| Crystal | Symmetry | Case | Theory | Remark | Result | lab value |
|---|---|---|---|---|---|---|
| Na₂ZnNiO₄ | P2/c | - | r2SCAN+U | - | ΔH_f -1.4 eV atom⁻¹ | - |
| CrSn₃Ge₃Te₇ | R3 | - | DFT-r2SCAN | - | maximum on-site magnetic moment 3.86 μB; spontaneous magnetization 0.12 T; absolute value of the spin polarization at E_F 100 %; min(E_non-FM) − E_FM 44 meV per magnetic atom | - |
| Zr₃AuGa | Pmn2₁ | - | DFT-r2SCAN | - | ΔH_f -0.5 eV atom⁻¹ | - |
| PtBi2 | P31m | (0001) surface | r2SCAN+D4 | - | γ_surf 0.3 J/m2 | - |
| Mg27Cd8SnTe36 | P-4m2 | - | DFT-r2SCAN | - | minimum directional electron effective mass 0.22 mₑ; effective electron mass m_n* in the direction of largest mass 0.26 mₑ; interband spacing to the next-higher band at the electron band edge 0.32 eV; minimum CB to CB+1 separation ΔE_min around the CBM 0.25 eV; magnitude of the exchange splitting of the conduction band edge 0.00 eV; m_h* along the lightest direction 1.05 mₑ | - |
| double perovskite La₂MgMnO₆ | - | - | r2SCAN+U | - | cell volume per atom 12 Å^3/atom | - |
| FeNb₂O₃ | P4/mmm | - | DFT-PBEsol | - | ΔH_f -1.8 eV atom⁻¹ | - |
| Ti₄N₅(101) surface | C2/m | - | DFT-r2SCAN | - | γ_surf 1.3 J/m2 | - |
| LaNi7Pt24 | Pm-3m | - | DFT-r2SCAN | the magnetic order is undecided | maximum on-site magnetic moment 1.21 μB; spontaneous magnetization 0.22 T; absolute value of the spin polarization at E_F 4 %; min(E_non-FM) − E_FM -2 meV per magnetic atom | - |
| LiGa₂ZrTa₃O₁₃ | P2₁ | - | DFT-HSE06 | - | ΔH_f -2.7 eV atom⁻¹ | - |
| Cu₃Ta₄O₁₂ | Im3̄ | - | r2SCAN+U | - | shear modulus G 100 GPa; Young's modulus 261 GPa | - |
| InAsO₄ | Pbcn | - | DFT-r2SCAN | - | cell volume per atom 11 Å^3/atom | - |
| Ba₂Ag₂Te₃ | R3̄m | - | DFT-r2SCAN | - | calculated energy band gap 1.7 eV | - |
| AgInI2 | I4/mcm | - | DFT-r2SCAN | - | cell volume per atom 34 Å^3/atom | - |
| Mo₃N₅(001) surface | Cmcm | - | r2SCAN+rVV10 | perhaps lowered by a distortion | γ_surf 1.3 J/m2 | - |
| Sr₄W₃S₇ | Fm3̄m | - | DFT-HSE06 | - | calculated energy band gap 1.7 eV | - |
| orthorhombic YFeO₃ | Pnma | - | DFT-PBEsol | - | bulk modulus B 181 GPa | - |
| CsNaMnAs₂O₆ | Pc | - | r2SCAN+U | - | maximum on-site magnetic moment 4.01 μB; spontaneous magnetization 0.00 T; min(E_non-FM) − E_FM -2 meV per magnetic atom | - |
| C15 ThMg₂ | - | compare: elements | DFT-PBEsol | - | V_0 (PBEsol) 25.28 Å^3/atom; energy of formation ΔE_f (GGA-PBEsol) 0.041 eV atom⁻¹ | volume = 26.23 Å³/atom (diffraction); ThMg2 (phase not stated): formation enthalpy = -7.5 kcal/mol (298 K) |
| HfTaTe | P4/nmm | - | r2SCAN+rVV10 | - | bulk modulus B 64 GPa | - |
| YCo₄B₄(110) surface | P4₂/nmc | - | DFT-r2SCAN | - | work function 3.2 eV | - |
| CuMg2AlSe4 | I-42m | - | r2SCANh | - | ΔH_f -1.1 eV atom⁻¹ | - |
| Co(PO2Cl2)Cl·H2O | P21/c | - | r2SCAN+U+rVV10 | - | cell volume per atom 15 Å^3/atom | - |
| Zr6Pd16Ge7 | Fm-3m | - | DFT-r2SCAN | - | cell volume per atom 16 Å^3/atom | - |